First-principles data

With DFT (PBEsol), we obtain for MgTa2O6 (C2/m) a lowest zone-center optical phonon frequency (negative if imaginary) of -98.79 cm^-1, an absorption edge at α = 10 μm⁻¹ of 4.706 eV, a reflectance R at λ = 589 nm of 14.50 %, a real refractive index (589 nm) of 2.230, a k (589 nm) of 0.000 and a real refractive index (193 nm) of 2.007. Experimentally, MgTa2O6 (P42/mnm) has a refractive index of 2.18 (along c, direct focusing in a polarizing microscope).
With DFT (r2SCAN), we obtain for UGe3 (Pm-3m) a V/N of 18.2 Å^3/atom. Measurements on it find a volume of 18.60 Å³/atom (diffraction).
With DFT (r2SCAN), we obtain for Ba3SSe2 (Immm) ([001]–[100] shear strain: +3%) (remark: doubtful) an average electron effective mass of 0.43 m₀.
With vdW-DF-C09, we obtain for Cd5S4Se (I4/m) a V/N of 20.5 Å^3/atom.
With DFT (r2SCAN), we obtain for RbK5P2 (P3m1) a Voigt–Reuss–Hill shear modulus of 7.31 GPa, a Hill-averaged Young's modulus of 18.97 GPa, an elastic stiffness c11 of 27.75 GPa, an elastic stiffness c12 of 13.96 GPa and an elastic stiffness c13 of 5.90 GPa.
Calculations on K2AcBiS4 (P2/m) (using the K2AcBiSe4 cell parameters) with DFT (r2SCAN) (remark: doubtful) yield a directional harmonic mean hole mass ⟨1/m_h*⟩⁻¹ of 1.173 m₀.
Calculations on Mg2TiSiN4 (Pm) with TM yield a relative energy E_rel (reference: Pmn21 ordering) of 26.76 meV atom⁻¹.
Calculations on Mo3PbO8 (Immm) with DFT (r2SCAN) yield a unit-cell edge length a of 6.529 Å, a length of lattice vector b of 6.675 Å, a c-axis lattice parameter of 6.915 Å, a ρ of 6.866 g/cm³ and an average nearest-neighbor distance of 2.000 Å.
Calculations on Au3NiSn3 (R-3) with DFT (r2SCAN) yield a calculated electronic band gap of 0.00 eV.
With PBEsol+SOC, we obtain for FeBr2 (C2/m) (remark: not the ground state) a net magnetic moment μ of 0.00 μB per atom. Experimentally, FeBr2 (P-3m1) has a saturation moment per atom of 1.416 μB (in a saturating field, 4.2 K, magnetization above the metamagnetic transition at 3.15 T).
Calculations on CdHg2Zn2S5 (R3m) (at 8 gigapascals) with hybrid DFT (HSE06) yield a unit-cell edge length a of 3.870 Å, a c-axis lattice parameter of 48.86 Å, a ρ of 6.325 g/cm³, an average nearest-neighbor distance of 2.361 Å, a distance from mercury to the closest atom in its first coordination shell of 2.431 Å and a distance from Hg to its farthest first-shell neighbor of 2.471 Å.
Calculations on montroydite (mercuric oxide) (Pnma) (-1.6% [010] uniaxial strain) with HSE06+BSE yield an E_B of the lowest-lying direct exciton of 0.383 eV.